First-principles data

Within HSE06@PBE, a sheet of GaSe (-0.5% uniaxial strain along a shortest lattice vector) is found to have a calculated band gap of 2.64 eV.
rhombohedral Ba2BiTaO6 was studied in PBE0@PBE, where its calculated band gap equals 4.47 eV. In the lab, Ba2BiTaO6 (R-3) shows a band gap of 3.2 eV (film, 40 nm, optical absorption).
Mg2C2O3Se3 (C2) (on the lattice of Mg2C2O3S3) was studied in PBE0@PBE, where its calculated band gap equals 4.08 eV.
Within GFN1-xTB (tight binding), SbB5N6 (P3m1) is found to have a calculated band gap of 0.00 eV.
Pb13Si3 (P3m1) was studied in r2SCAN, where its calculated band gap equals 0.00 eV.
ordered Ge0.25Sn0.75 (P-4m2) was studied in PBEsol, where its calculated band gap equals 0.00 eV.
Within PBE, Hf3ZrO8 (P-4m2) is found to have a calculated band gap of 4.36 eV.
NbZr2W3N6 (P3m1) was studied in revPBE, where its calculated band gap equals 0.00 eV.
Within r2SCAN, GeZrO4 (P-4m2) is found to have a calculated band gap of 1.34 eV.
In4Al2N4AsP (Cm) (+3% uniaxial strain along [010]) was studied in mBJ, where its calculated band gap equals 0.41 eV.
AlBNSb (P-6m2) was studied in PBEsol0 (remark: doubtful: the run may have ended in a false, metastable or unconverged electronic or spin state), where its calculated band gap equals 0.00 eV.
wolframite InTaO4 (P2/c) was studied in LDA, where its calculated band gap equals 3.53 eV.
ScAuSi (P-6m2) (-0.5% biaxial strain in the (0001) plane) was studied in r2SCAN, where its calculated band gap equals 0.00 eV.
Within HSE06, CuAsBr2I2 (P2/m) (at 1.5 GPa) is found to have a calculated band gap of 0.64 eV.
Within MS2, K2HgSiSe4 (I-4) is found to have a calculated band gap of 1.84 eV.
Within revTPSS, B1 AlN is found to have a calculated band gap of 4.74 eV. In the lab, AlN (hexagonal) shows a band gap of 6.2 eV (300 K, direct).